Computed values

WV2CrN4 in P-3m1 / DFT-PBE / volume: 9 Å3/atom
Pb2BiNbO6 in P4/mmm / DFT-PBE / DOS within ~0.2 eV of E_F: 0.184 states/eV per atom
TiSi2 in Fm-3m / DFT-PBE / DOS within ~0.2 eV of E_F: 1.041 states/eV per atom / average Fermi velocity: 3.704 10⁵ m/s / spin polarization P close to the Fermi level: 20.19 % / largest atomic spin magnetic moment: 0.347 μB
K2HgO2 in I4/mmm, ε_biax = -3% in the (110) plane, all other strains zero / HSE06@PBE / calculated minimum direct energy gap: 3.831 eV
ordered Zr0.75Hf0.25O2 in Amm2 / MACE-MPA-0+D3(BJ) (machine-learned potential) / ΔH_f: -3.6 eV/atom
SnMoSTe3 in P3m1 / rev-vdW-DF2 / ρ: 6.636 g/cm³ / nearest-neighbor distance averaged over all atoms: 2.795 Å / length of lattice vector a: 3.561 Å / unit-cell edge length c: 14.35 Å / mean distance between the tin site and the 3 closest atoms: 2.588 Å
NbMoN2 in P-3m1 / DFT-PBE / DOS within ~0.2 eV of E_F: 0.385 states/eV per atom / average Fermi velocity: 6.147 10⁵ m/s
WSi2 in P4/mmm / DFT-r2SCAN / volume: 16 Å3/atom; vs experiment: WSi2 (I4/mmm): volume = 13.48 Å³/atom (diffraction)